Simulation summary

triclinic KIO₃ | DFT-PBE | length of lattice vector a 7.796 angstrom | b 7.801 angstrom | cell length c 7.811 angstrom; vs observed: a = 7.744, b = 7.718, c = 7.733 Å (on the paper's own axes)
CaMg2P2O8 in R3m | DFT-PBEsol (remark: doubtful: the cell and its end members may not have kept one structure) | ΔH_mix relative to Ca₃P₂O₈ (R3̄m) and Mg₃P₂O₈ (R3̄m) 44.05 meV/atom
Ga₂ScAlSe₆ in R3, No. 146 | DFT-PBE | heat of formation -0.80 eV/atom
fergusonite YNbO₄ in C2/c, No. 15 | optB86b-vdW | calculated widest DOS gap near the Fermi level EF 3.567 eV | calculated energy gap between occupied and unoccupied states 3.567 eV; vs observed: band gap 4.1 eV
GeSiN₂O in Cm, No. 8 | DFT-PBE | average volume per atom 13.2 Å³ per atom
Mn₂FeCoNi₁₂ in I4/mmm, No. 139 | LDA (VWN) (remark: doubtful: it includes the strain energy of another functional's geometry) | ΔH_mix relative to MnCoNi₆ (P4/mmm) and MnFeNi₆ (P4/mmm) 2.452 meV/atom
YAlO₃ in R3̄c, No. 167 | DFT (LDA) (remark: doubtful: it includes the strain energy of another functional's geometry) | heat of formation -3.68 eV/atom; vs observed: YAlO3 (perovskite, Pnma): formation enthalpy -1813.4 kJ/mol, or -3.7589 eV/atom (298 K)
Cd₄SnSiO₈ in C2/m, No. 12 | DFT-PBE (remark: doubtful: it includes the strain energy of another functional's geometry) | ΔH_mix relative to Cd₂SnO₄ (Imma) and Cd₂SiO₄ (Imma) 19.29 meV/atom
Re₂MoO₉ in Cmmm, No. 65 | MACE-MPA-0 (machine-learned potential) | Voigt–Reuss–Hill shear modulus 94.04 GPa | Young's modulus (Voigt–Reuss–Hill average) 236.4 GPa | maximum phonon frequency at Γ (simulation cell) 770.4 cm^-1
(101̄0)-oriented wurtzite CdS surface in P6₃mc, No. 186, thickness t = 14.3 Å | HSE06@PBE | conduction band minimum below the vacuum level 4.37 eV; vs observed: CdS (P63mc): electron affinity 4.5 eV (approximate value)
Cd2MgZn3O6 in P1 | DFT-PBEsol | heat of formation -1.49 eV/atom
SrRuO₃ in Cmcm, No. 63, N substitutional on O (5-fold site), x_N = 8.33% | DFT-PBEsol | DOS within ~0.4 eV of EF 0.580 states/eV per atom
Li₂Ga₂TaVS₈ in C2/m, No. 12 | DFT-PBE | DOS within ~0.4 eV of EF 0.279 states/eV per atom | degree of spin polarisation around EF 68.48 % | largest local magnetic moment (spin contribution) 1.562 μB
ordered HgTe₀.₂₅S₀.₇₅ in P4̄3m, No. 215 | PET-OMat-S (machine-learned potential) | K0 44 GPa
MgCdZnO₃ in Cm, No. 8 | DFT-PBE (remark: doubtful: it includes the strain energy of another functional's geometry) | heat of formation -1.66 eV/atom
ordered Sn₀.₅Ge₀.₅Se₂ in P3̄m1, No. 164 | PBE+D3(BJ) | length of lattice vector a 3.735 angstrom | cell length c 11.76 angstrom